Calculated properties

In experiments on Ag (Fm-3m), the shear modulus is 28 GPa (fcc), the Young's modulus is 80 GPa (fcc), the Poisson's ratio is 0.38 (298 K), the C11 is 124 GPa (single crystal, 300 K) and the C12 is 90 GPa (fcc, single crystal). According to r2SCAN+D3, fcc Ag has a rigidity modulus μ of the isotropic aggregate of 33.0 GPa, an isotropic modulus of elasticity E of 90.4 GPa, a polycrystalline Poisson's ratio ν of 0.367, an elastic stiffness constant C11 of 136 GPa, an elastic stiffness constant C12 of 102 GPa and an elastic stiffness constant C13 of 102 GPa. In experiments on TiNi (Pm-3m), the Young's modulus is 83 GPa (austenite), the Poisson's ratio is 0.33 (austenite), the C11 is 180 GPa (B2) and the C12 is 150 GPa (B2). In experiments on TiNi (phase not stated), the shear modulus is 27 GPa (parent (austenite) phase). According to OFR2, B2 TiNi [Pm-3m] has a rigidity modulus μ of the isotropic aggregate of 34.4 GPa, an isotropic modulus of elasticity E of 96.9 GPa, a polycrystalline Poisson's ratio ν of 0.409, an elastic stiffness constant C11 of 204 GPa, an elastic stiffness constant C12 of 164 GPa and an elastic stiffness constant C13 of 164 GPa. In the lab, CaMgSi2O6 (C2/c) shows a shear modulus of 67 GPa (pyroxene, 300 K), a Young's modulus of 160.3 GPa (diopside) and a Poisson's ratio of 0.26 (diopside). According to revTPSS, CaMgSi₂O₆ diopside has a rigidity modulus μ of the isotropic aggregate of 68.9 GPa, an isotropic modulus of elasticity E of 171 GPa, a polycrystalline Poisson's ratio ν of 0.238, an elastic stiffness constant C11 of 203 GPa, an elastic stiffness constant C12 of 71.4 GPa and an elastic stiffness constant C13 of 56.9 GPa. In the lab, SrTiO3 (Pm-3m) shows a shear modulus of 112.8 GPa (pulse-echo ultrasonics at ambient conditions), a Young's modulus of 285 GPa, a Poisson's ratio of 0.226 (perovskite, cubic, 298 K, Hill average of single-crystal constants, ultrasonic pulse), a C11 of 317.6 GPa (cubic perovskite, single crystal, 295 K) and a C12 of 102.5 GPa (single crystal, 293 K, ultrasonic). According to r2SCAN+rVV10, cubic SrTiO3 [Pm-3m] has a rigidity modulus μ of the isotropic aggregate of 125 GPa, an isotropic modulus of elasticity E of 309 GPa, a polycrystalline Poisson's ratio ν of 0.234, an elastic stiffness constant C11 of 364 GPa, an elastic stiffness constant C12 of 109 GPa and an elastic stiffness constant C13 of 109 GPa. According to vdW-DF3-opt2, otavite (CdCO3) [R-3c] has a rigidity modulus μ of the isotropic aggregate of 34.6 GPa, an isotropic modulus of elasticity E of 93.3 GPa, a polycrystalline Poisson's ratio ν of 0.347, an elastic stiffness constant C11 of 186 GPa, an elastic stiffness constant C12 of 96.8 GPa and an elastic stiffness constant C13 of 77.8 GPa. At the optB88-vdW level, B1 MgS shows a rigidity modulus μ of the isotropic aggregate of 54.6 GPa, an isotropic modulus of elasticity E of 132 GPa, a polycrystalline Poisson's ratio ν of 0.211, an elastic stiffness constant C11 of 146 GPa, an elastic stiffness constant C12 of 41.8 GPa and an elastic stiffness constant C13 of 41.8 GPa. According to r2SCAN0, barite-type BaCrO₄ has a rigidity modulus μ of the isotropic aggregate of 15.5 GPa, an isotropic modulus of elasticity E of 42.6 GPa, a polycrystalline Poisson's ratio ν of 0.374, an elastic stiffness constant C11 of 94.7 GPa, an elastic stiffness constant C12 of 49.5 GPa and an elastic stiffness constant C13 of 40.0 GPa. Experimentally, NiF2 (P42/mnm) has a shear modulus of 45.9 GPa (rutile, 300 K, Hill average from single-crystal elastic constants, ultrasonic pulse), a Poisson's ratio of 0.331 (rutile, 300 K, Hill average from single-crystal elastic constants, ultrasonic pulse), a C11 of 145 GPa (300 K, ultrasonic pulse superposition), a C12 of 110.4 GPa (300 K, ultrasonic pulse superposition) and a C13 of 90.9 GPa (300 K, ultrasonic pulse superposition). At the vdW-DF-cx level, rutile NiF₂ [P4₂/mnm] shows a rigidity modulus μ of the isotropic aggregate of 37.5 GPa, an isotropic modulus of elasticity E of 102 GPa, a polycrystalline Poisson's ratio ν of 0.357, an elastic stiffness constant C11 of 135 GPa, an elastic stiffness constant C12 of 114 GPa and an elastic stiffness constant C13 of 93.1 GPa. When MoSi2 (I4/mmm) is measured, the shear modulus is 164.8 GPa (tetragonal, about 95% dense, 5.991 g/cc), the Young's modulus is 421.69 GPa (293 K), the Poisson's ratio is 0.165 (tetragonal, about 95% dense, 5.991 g/cc), the C11 is 417 GPa, the C12 is 104.2 GPa and the C13 is 83.8 GPa. According to optB88-vdW, alpha-MoSi₂ [I4/mmm] has a rigidity modulus μ of the isotropic aggregate of 171 GPa, an isotropic modulus of elasticity E of 396 GPa, a polycrystalline Poisson's ratio ν of 0.160, an elastic stiffness constant C11 of 378 GPa, an elastic stiffness constant C12 of 101 GPa and an elastic stiffness constant C13 of 81.8 GPa. In the lab, NiAl (Pm-3m) shows a shear modulus of 70 GPa (single crystal, aggregate average of measured single-crystal constants), a Young's modulus of 188 GPa (polycrystal, 298 K), a Poisson's ratio of 0.31 (CsCl type (B2)), a C11 of 204.6 GPa (single crystal) and a C12 of 143 GPa (B2, single crystal, 298 K). According to vdW-DF2, B2 NiAl [Pm3̄m] has a rigidity modulus μ of the isotropic aggregate of 58.7 GPa, an isotropic modulus of elasticity E of 155 GPa, a polycrystalline Poisson's ratio ν of 0.318, an elastic stiffness constant C11 of 180 GPa, an elastic stiffness constant C12 of 123 GPa and an elastic stiffness constant C13 of 123 GPa. In experiments on Ti3AlC2 (P63/mmc), the shear modulus is 124 GPa (295 K, pulse-echo ultrasound), the Young's modulus is 301 GPa (polycrystal, coarse-grained) and the Poisson's ratio is 0.2 (295 K, pulse-echo ultrasound). According to optB88-vdW, Ti3AlC2 [P63/mmc] has a rigidity modulus μ of the isotropic aggregate of 126 GPa, an isotropic modulus of elasticity E of 299 GPa, a polycrystalline Poisson's ratio ν of 0.185, an elastic stiffness constant C11 of 352 GPa, an elastic stiffness constant C12 of 76.0 GPa and an elastic stiffness constant C13 of 70.2 GPa. According to SCAN, K₂Mg(CO₃)₂ [R3̄m] has a rigidity modulus μ of the isotropic aggregate of 20.3 GPa, an isotropic modulus of elasticity E of 55.4 GPa, a polycrystalline Poisson's ratio ν of 0.366, an elastic stiffness constant C11 of 191 GPa, an elastic stiffness constant C12 of 56.1 GPa and an elastic stiffness constant C13 of 35.5 GPa. Experimentally, CeRu2Si2 (I4/mmm) has a C11 of 214.5 GPa (tetragonal ThCr2Si2-type, 300 K, elastic constants reported in earlier work), a C12 of 67 GPa (tetragonal ThCr2Si2-type, 300 K, elastic constants reported in earlier work) and a C13 of 80.6 GPa (tetragonal ThCr2Si2-type, 300 K, elastic constants reported in earlier work). At the rVV10 level, CeRu₂Si₂ [I4/mmm] shows a rigidity modulus μ of the isotropic aggregate of 74.6 GPa, an isotropic modulus of elasticity E of 190 GPa, a polycrystalline Poisson's ratio ν of 0.275, an elastic stiffness constant C11 of 239 GPa, an elastic stiffness constant C12 of 128 GPa and an elastic stiffness constant C13 of 83.6 GPa. At the LDA level, wakefieldite (CeVO₄) shows a rigidity modulus μ of the isotropic aggregate of 45.1 GPa, an isotropic modulus of elasticity E of 122 GPa, a polycrystalline Poisson's ratio ν of 0.352, an elastic stiffness constant C11 of 246 GPa, an elastic stiffness constant C12 of 45.8 GPa and an elastic stiffness constant C13 of 88.4 GPa. Measurements on Ti2SnC (P63/mmc) find a shear modulus of 83.9 GPa, a Young's modulus of 207.4 GPa and a Poisson's ratio of 0.24. At the vdW-DF2 level, Ti₂SnC MAX phase shows a rigidity modulus μ of the isotropic aggregate of 74.1 GPa, an isotropic modulus of elasticity E of 182 GPa, a polycrystalline Poisson's ratio ν of 0.229, an elastic stiffness constant C11 of 217 GPa, an elastic stiffness constant C12 of 72.1 GPa and an elastic stiffness constant C13 of 53.3 GPa. In experiments on Ni2Si (Pnma), the Young's modulus is 160.88 GPa. According to revPBE, δ-Ni₂Si has a rigidity modulus μ of the isotropic aggregate of 58.9 GPa, an isotropic modulus of elasticity E of 159 GPa, a polycrystalline Poisson's ratio ν of 0.353, an elastic stiffness constant C11 of 200 GPa, an elastic stiffness constant C12 of 142 GPa and an elastic stiffness constant C13 of 136 GPa. According to vdW-DF3-opt2, alpha-Sr3(PO4)2 [R-3m] has a rigidity modulus μ of the isotropic aggregate of 50.4 GPa, an isotropic modulus of elasticity E of 129 GPa, a polycrystalline Poisson's ratio ν of 0.278, an elastic stiffness constant C11 of 158 GPa, an elastic stiffness constant C12 of 63.7 GPa and an elastic stiffness constant C13 of 55.9 GPa. Experiment gives GaSb (F-43m) a shear modulus of 34 GPa (polycrystal, 298 K), a Young's modulus of 85 GPa (polycrystal, 298 K), a Poisson's ratio of 0.3 (sphalerite), a C11 of 88.39 GPa (single crystal, 298 K) and a C12 of 40.23 GPa (single crystal, 300 K). According to r²SCAN, zinc-blende GaSb has a rigidity modulus μ of the isotropic aggregate of 34.6 GPa, an isotropic modulus of elasticity E of 85.4 GPa, a polycrystalline Poisson's ratio ν of 0.232, an elastic stiffness constant C11 of 85.9 GPa, an elastic stiffness constant C12 of 36.8 GPa and an elastic stiffness constant C13 of 36.8 GPa. Measurements on Ta4AlC3 (P63/mmc) find a shear modulus of 132 GPa (β, 413 MAX phase), a Young's modulus of 324 GPa and a Poisson's ratio of 0.23 (β). At the r2SCAN+rVV10 level, Ta4AlC3 [P63/mmc] shows a rigidity modulus μ of the isotropic aggregate of 161 GPa, an isotropic modulus of elasticity E of 400 GPa, a polycrystalline Poisson's ratio ν of 0.239, an elastic stiffness constant C11 of 494 GPa, an elastic stiffness constant C12 of 138 GPa and an elastic stiffness constant C13 of 146 GPa. In the lab, BaF2 (Fm-3m) shows a shear modulus of 25.5 GPa (298 K, Hill average of single-crystal elastic constants, ultrasonic), a Young's modulus of 65.6 GPa (295 K, Hill average of single-crystal elastic constants), a Poisson's ratio of 0.31 (cubic, 293 K, polycrystal average from single-crystal data), a C11 of 90.7 GPa (frankdicksonite, single crystal, 298 K) and a C12 of 41.57 GPa (single crystal, 298 K). At the HSE06 level, cubic BaF2 [Fm-3m] shows a rigidity modulus μ of the isotropic aggregate of 25.7 GPa, an isotropic modulus of elasticity E of 67.0 GPa, a polycrystalline Poisson's ratio ν of 0.306, an elastic stiffness constant C11 of 92.4 GPa, an elastic stiffness constant C12 of 40.1 GPa and an elastic stiffness constant C13 of 40.1 GPa. When Cu3SbSe4 (I-42m) is measured, the shear modulus is 19 GPa (298 K), the Young's modulus is 53 GPa (298 K) and the Poisson's ratio is 0.3 (polycrystal, 96.6% dense, 295 K, from measured sound velocities). At the r2SCAN0 level, Cu₃SbSe₄ [I4̄2m] shows a rigidity modulus μ of the isotropic aggregate of 28.1 GPa, an isotropic modulus of elasticity E of 73.5 GPa, a polycrystalline Poisson's ratio ν of 0.307, an elastic stiffness constant C11 of 85.1 GPa, an elastic stiffness constant C12 of 52.5 GPa and an elastic stiffness constant C13 of 52.3 GPa. At the rVV10 level, CdSiP2 [I-42d] shows a rigidity modulus μ of the isotropic aggregate of 38.7 GPa, an isotropic modulus of elasticity E of 99.0 GPa, a polycrystalline Poisson's ratio ν of 0.277, an elastic stiffness constant C11 of 114 GPa, an elastic stiffness constant C12 of 52.9 GPa and an elastic stiffness constant C13 of 58.9 GPa. Experiment gives FeCO3 (R-3c) a shear modulus of 51 GPa (siderite, isotropic polycrystalline average), a Poisson's ratio of 0.32 (siderite, isotropic polycrystalline average), a C11 of 229 GPa (by Brillouin spectroscopy), a C12 of 112 GPa (by Brillouin spectroscopy) and a C13 of 75 GPa (by Brillouin spectroscopy). Experiment gives FeCO3 (siderite, R-3c) a Young's modulus of 125 GPa (film, 298 K, average, polycrystalline corrosion scale grown on carbon steel, Vickers micro-indentation). At the r2SCANh level, siderite (FeCO₃) shows a rigidity modulus μ of the isotropic aggregate of 47.4 GPa, an isotropic modulus of elasticity E of 127 GPa, a polycrystalline Poisson's ratio ν of 0.335, an elastic stiffness constant C11 of 233 GPa, an elastic stiffness constant C12 of 123 GPa and an elastic stiffness constant C13 of 84.2 GPa. In the lab, MgCO3 (R-3c) shows a shear modulus of 67.93 GPa (calcite type, 298 K, Hill average of single-crystal stiffnesses, ultrasonic pulse), a Young's modulus of 169.7 GPa (magnesite), a Poisson's ratio of 0.251 (calcite type, 298 K, Hill average of single-crystal stiffnesses, ultrasonic pulse), a C11 of 259 GPa (ultrasonic), a C12 of 75.6 GPa (magnesite) and a C13 of 61 GPa (Brillouin scattering). At the vdW-DF3-opt2 level, magnesite (MgCO3) [R-3c] shows a rigidity modulus μ of the isotropic aggregate of 68.6 GPa, an isotropic modulus of elasticity E of 171 GPa, a polycrystalline Poisson's ratio ν of 0.246, an elastic stiffness constant C11 of 258 GPa, an elastic stiffness constant C12 of 73.5 GPa and an elastic stiffness constant C13 of 58.2 GPa. According to r2SCAN+U, CaTi2O4-type MgCr₂O₄ has a rigidity modulus μ of the isotropic aggregate of 105 GPa, an isotropic modulus of elasticity E of 268 GPa, a polycrystalline Poisson's ratio ν of 0.279, an elastic stiffness constant C11 of 401 GPa, an elastic stiffness constant C12 of 109 GPa and an elastic stiffness constant C13 of 71.0 GPa. Experiment gives Ti3GeC2 (P63/mmc) a shear modulus of 142 GPa (300 K, ultrasonic pulse echo), a Young's modulus of 343 GPa (312 MAX phase) and a Poisson's ratio of 0.19 (300 K, ultrasonic pulse echo). At the revTPSS level, 312 MAX phase Ti₃GeC₂ shows a rigidity modulus μ of the isotropic aggregate of 140 GPa, an isotropic modulus of elasticity E of 337 GPa, a polycrystalline Poisson's ratio ν of 0.200, an elastic stiffness constant C11 of 374 GPa, an elastic stiffness constant C12 of 94.1 GPa and an elastic stiffness constant C13 of 101 GPa. In experiments on MgTi2O5 (Cmcm), the Young's modulus is 250 GPa (298 K). According to revPBE+D3, karrooite (MgTi₂O₅) [Cmcm] has a rigidity modulus μ of the isotropic aggregate of 71.1 GPa, an isotropic modulus of elasticity E of 187 GPa, a polycrystalline Poisson's ratio ν of 0.312, an elastic stiffness constant C11 of 315 GPa, an elastic stiffness constant C12 of 154 GPa and an elastic stiffness constant C13 of 104 GPa. According to PBE+D3, titanite (CaTiSiO₅) [C2/c] has a rigidity modulus μ of the isotropic aggregate of 69.5 GPa, an isotropic modulus of elasticity E of 177 GPa, a polycrystalline Poisson's ratio ν of 0.270, an elastic stiffness constant C11 of 197 GPa, an elastic stiffness constant C12 of 76.1 GPa and an elastic stiffness constant C13 of 61.2 GPa. In experiments on CoF2 (P42/mnm), the shear modulus is 37.71 GPa (rutile, 298 K, Hill average from single-crystal elastic constants, ultrasonic pulse) and the Poisson's ratio is 0.347 (rutile, 298 K, Hill average from single-crystal elastic constants, ultrasonic pulse). According to revPBE+D3, rutile CoF₂ (remark: D3 may have made this false) has a rigidity modulus μ of the isotropic aggregate of 28.6 GPa, an isotropic modulus of elasticity E of 78.2 GPa, a polycrystalline Poisson's ratio ν of 0.369, an elastic stiffness constant C11 of 109 GPa, an elastic stiffness constant C12 of 96.6 GPa and an elastic stiffness constant C13 of 79.7 GPa. In the lab, Dy (P63/mmc) shows a shear modulus of 25.4 GPa (hcp), a Young's modulus of 61.4 GPa (CRC handbook value), a Poisson's ratio of 0.245 (A3 (hcp)), a C11 of 74 GPa (hexagonal, single crystal, 298 K), a C12 of 26.2 GPa (hcp, single crystal, 298 K) and a C13 of 22.33 GPa (hexagonal, single crystal, 298 K). According to vdW-DF2, α-Dy has a rigidity modulus μ of the isotropic aggregate of 23.2 GPa, an isotropic modulus of elasticity E of 58.5 GPa, a polycrystalline Poisson's ratio ν of 0.262, an elastic stiffness constant C11 of 68.4 GPa, an elastic stiffness constant C12 of 22.2 GPa and an elastic stiffness constant C13 of 27.1 GPa. According to rev-vdW-DF2, CoCO₃ [R3̄c] has a rigidity modulus μ of the isotropic aggregate of 55.9 GPa, an isotropic modulus of elasticity E of 146 GPa, a polycrystalline Poisson's ratio ν of 0.308, an elastic stiffness constant C11 of 244 GPa, an elastic stiffness constant C12 of 112 GPa and an elastic stiffness constant C13 of 80.6 GPa. Experiment gives LiCl (Fm-3m) a shear modulus of 19.26 GPa (rock salt, 295 K, Hill average of single-crystal constants, ultrasonic pulse), a Young's modulus of 47.97 GPa (NaCl structure, polycrystal, 298 K, Voigt-Reuss-Hill average of single-crystal constants, from single-crystal elastic constants), a Poisson's ratio of 0.217 (rock salt, 300 K, Hill average of single-crystal constants, ultrasonic pulse), a C11 of 49.27 GPa (single crystal, 295 K) and a C12 of 22.7 GPa (NaCl structure, single crystal, 4.2 K, adiabatic). At the r2SCAN0 level, rock-salt LiCl [Fm-3m] shows a rigidity modulus μ of the isotropic aggregate of 24.6 GPa, an isotropic modulus of elasticity E of 60.1 GPa, a polycrystalline Poisson's ratio ν of 0.220, an elastic stiffness constant C11 of 62.5 GPa, an elastic stiffness constant C12 of 22.4 GPa and an elastic stiffness constant C13 of 22.4 GPa.